r²SCAN+D3(BJ) run on Sb2Se2Te [R3m] finished: volume per atom = 28.8 A^3/atom; vs observed: volume = 28.79 Å³/atom (diffraction)
PBEsol run on orthorhombic CdO2Zn [C222, orthorhombic] finished: volume per atom = 13.7 A^3/atom